We ran r2SCAN+D3(BJ)-ATM on Zn3Ta2O8 (C2/c) and found that its heat of formation is -2.45 eV per atom.
When substitutional Ga on the Si site (Ga_Si) in V₆RhSi (No. 200) (site fraction 1/4) is calculated with HSE06, the mean density of states in a window of roughly ±0.4 eV centred on EF is 0.719 states/eV per atom.
When V substituting for Cr (site 1 of 2) in MoCrC2 (P-3m1) (1 in 8) is calculated with r²SCAN, the substitution energy E_sub is -0.91 eV.
When a (010)-oriented surface of Pd₅Au₄Ag₂ (No. 2) (14.5 Å slab) is calculated with r²SCAN, the mean density of states in a window of roughly ±0.2 eV centred on EF is 0.516 states/eV per atom.
When a (112̄0)-oriented surface of ZnGeN₂ (zinc germanium dinitride) (No. 160) (8.0 Å slab) is calculated with HSE06, the calculated VBM–CBM gap is 1.42 eV. When bulk ZnGeN2 (Pna21) is measured, the band gap is 3.2 eV.
When a (110)-oriented surface of half-Heusler MgPdSb (6.6 Å slab) is calculated with r2SCAN+SOC (remark: doubtful: it includes the strain energy of another functional's geometry), the surface energy per unit area is 0.99 J/m².
When a (010)-oriented surface of Y₃Ir (No. 62) (13.8 Å slab) is calculated with optPBE-vdW, the work function Φ is 3.03 eV.
When Gd substituting for Hf in HfSi2 (C2/c) (1 in 10) is calculated with HISS, the mean density of states in a window of roughly ±0.4 eV centred on EF is 0.171 states/eV per atom, the DOS spin polarization near EF is -0.30 %, the total magnetization of the cell is 7.048 μB and the max. atomic spin moment ms is 7.078 μB.
We ran HSE06 on Fr2Pd3Te4 (Fmmm) (remark: doubtful) and found that its hole eff. mass (directional harmonic avg.) is 0.654 m₀.
When substitutional P on the As site (PAs) in BaInAs (No. 62) (25% P-doped) is calculated with r²SCAN, the lattice parameter a is 7.886 Å, the lattice parameter b is 5.057 Å, the unit cell dimension c is 9.568 Å, the doped-site bond distance d_avg, averaged over the 2 nearest neighbours is 2.680 Å and the per-atom volume change ΔV/V0 is -1.446 %.
When YMn2Ge2 (I4/mmm) is calculated with r²SCAN, the mean density of states in a window of roughly ±0.4 eV centred on EF is 0.487 states/eV per atom, the DOS spin polarization near EF is -41.95 % and the max. atomic spin moment ms is 3.813 μB. Experiment gives it an ordered moment of 2.23 μB (for Mn, 2 K, neutron powder diffraction).
When the (100) surface of YGe3 (Cmcm) (10.0 Å film) is calculated with HSE06, the calculated VBM–CBM gap is 0.00 eV.